First-principles data

Task: estimate the PBEsol result for Cr3 Ni12 Zn1 [P4/mmm] (remark: the magnetic order is undecided).
Answer: maximum atomic magnetic moment μ_max 1.99 μB, spontaneous magnetization 0.32 T, abs(P(EF)) 78 % and energy by which FM order is favored over the best competing order 0.0 meV per magnetic atom

Task: estimate the HSE06 result for Er2ZnS4 [Pnma] (remark: 4f levels left out).
Answer: computed band gap Eg 3.32 eV

Q: What does r2SCAN give for Pt3 Sb4 Zr3 [I-43d]?
A: The formation energy per atom is -0.91 eV atom⁻¹.

Task: estimate the HSE06 result for Be7Cd8SnSi16As32 [I-4].
Answer: computed band gap Eg 0.18 eV

Task: estimate the the study of a defect (r²SCAN+rVV10, against HSE06's band edges) result for interstitial S in Bi1 Sb1 Te3 [P2/m].
Answer: ΔEf of the defect at midgap under optimal growth conditions for its formation 1.48 eV and interstitial formation energy at mid-gap (elemental reference) 1.12 eV

Q: What does r²SCAN+rVV10 give for Ga1 La1(100) [C2/m]?
A: The electron work function is 2.66 eV.

Task: estimate the r2SCAN result for NaGaO2 [Pna21] (temperature: 300, carriers: electrons, doping: 19).
Answer: longitudinal modulus used as AMSET input 128 GPa

Task: estimate the r2SCAN result for Mg1 O6 Si1 Te1(0001) [P-31c] (remark: may be polar).
Answer: surface energy γ 2.54 J m-2

Task: estimate the r²SCAN+U ΔSCF result for Ba1 F1 Mg1 P1 [P4/nmm].
Answer: ΔE_Stokes(Ce³⁺) 0.23 eV

Q: What does r2SCAN give for Pt31 S32 Zr1 [Imm2]?
A: The bulk modulus B0 is 136 GPa.

Task: estimate the r2SCAN result for Mg2TiO4 [P4322].
Answer: bulk modulus B0 160 GPa
In experiments on Mg2TiO4 (cubic inverse spinel, Fd-3m), the bulk modulus is 148 GPa (powder, 300 K, high-pressure XRD).

Q: What does r2SCAN give for In1 Mg1 Y3 [Cmcm]?
A: The bulk modulus B0 is 51 GPa.